Computed values

## CsBePO4 (P63mc)
DFT-r2SCAN results
V/N: 14.0 Å^3/atom
experiment: CsBePO4 (Pnma): volume = 14.15 Å³/atom (diffraction)

## SrCu2P2 (I4/mmm)
DFT-r2SCAN results
V/N: 16.6 Å^3/atom

## Y2PBr2 (R-3m)
rev-vdW-DF2 results
V/N: 26.9 Å^3/atom

## UCoBi2 (P4/nmm)
DFT-r2SCAN results
V/N: 24.3 Å^3/atom

## TlBiO2 (P2/c)
DFT-r2SCAN results
V/N: 21.4 Å^3/atom

## matlockite-type CaHBr
r2SCAN+rVV10 results
V/N: 19.3 Å^3/atom
experiment: volume = 19.62 Å³/atom (diffraction)

## GaHf2N3 (R-3m)
DFT-r2SCAN results
V/N: 13.3 Å^3/atom

## K2GeWO6 (Fm-3m)
DFT-r2SCAN results
V/N: 11.4 Å^3/atom

## Pt2Ge (I4/mmm)
DFT-r2SCAN results
V/N: 16.6 Å^3/atom

## SnTa2O6 (C2/c)
DFT-r2SCAN results
V/N: 13.0 Å^3/atom
experiment: SnTa2O6 (Cc): volume = 12.85 Å³/atom (diffraction)

## TlTi6S8 (P-3)
DFT-r2SCAN results
V/N: 17.8 Å^3/atom

## K2PdO2 (Immm)
r2SCAN+rVV10 results
V/N: 15.8 Å^3/atom